Benchmark for Cu5Si2S7 (Cc)

Volume
- calculated, r²SCAN: 17.45 Å³/atom
- lab: 17.54 Å³/atom (diffraction)